Q: What does RS-DDH give for FeLiF₆ (R-3)?
A: The theoretical band gap is 5.44 eV.

Task: estimate the vdW-DF-cx result for C₁₆H₄I₄As₄ (P-1) (under 1.5 GPa pressure).
Answer: theoretical band gap 0.00 eV

Q: What does HSE give for KS₈ (C2/m) (under 1.5 GPa pressure)?
A: The theoretical band gap is 0.00 eV.

Q: What does BEEF-vdW give for MoO₃ (molybdenum(VI) oxide) (Cmcm) (uniaxial strain ε = +0.5% along [010]) (remark: doubtful: it relaxed to a cell whose proportions differ from the given one's by over 8%)?
A: The theoretical band gap is 0.09 eV.
Measurements on unstrained MoO3 (orthorhombic alpha-MoO3, Pnma) find a band gap of 3.2 eV.

Task: estimate the WC result for hexagonal close-packed lutetium (uniaxial strain ε = +1.5% along [11-20]).
Answer: theoretical band gap 0.00 eV
Measurements on unstrained Lu (P63/mmc) find a band gap of 0 eV (a metal, no gap).

Task: estimate the HSE result for double perovskite Ba2FeMoO6 (Fm-3m) (-2.4% biaxial strain in the (110) plane) (remark: doubtful).
Answer: theoretical band gap 0.00 eV

Q: What does DD-r²SCANH give for SrTlO6Br (P312) (on the lattice of SrTlO6I)?
A: The theoretical band gap is 3.12 eV.

Task: estimate the OFR2 result for MnPd (P4/mmm) (at 12 GPa) (remark: not the ground state).
Answer: theoretical band gap 0.00 eV

Q: What does TM give for BiSn₂Au (R-3m) (remark: doubtful: it relaxed to a cell whose proportions differ from the given one's by over 8%)?
A: The theoretical band gap is 0.00 eV.

Task: estimate the MS0 result for ordered W₁.₅Mo₁.₅Ni (P4mm).
Answer: theoretical band gap 0.00 eV

Task: estimate the HSE result for In₂AuAgTe₄ (I-42m).
Answer: theoretical band gap 0.29 eV

Task: estimate the HSE result for monoclinic AgCNS.
Answer: theoretical band gap 3.53 eV
Experiment gives AgCNS (C2/c) a band gap of 3.4 eV (powder, nanostructure, diffuse reflectance).

Q: What does optB88-vdW give for Au₃Ba₆Sb₂As (C2/c)?
A: The theoretical band gap is 0.55 eV.

Q: What does rMS-RPBEl give for CoHf₂ (I4/mcm) (in the Ta₂Co lattice)?
A: The theoretical band gap is 0.00 eV.
In the lab, unstrained CoHf2 (E9_3, Fd-3m) shows a band gap of 0 eV (a metal, no gap).

Q: What does GGA-PBEsol give for CuPtPTe₂ (Cmc2₁) (-2% (100) biaxial strain)?
A: The theoretical band gap is 0.00 eV.

Q: What does HSE give for Mo₂TiSi₃Ge₃ (C2) (uniaxial strain ε = +1.2% along [010])?
A: The theoretical band gap is 0.00 eV.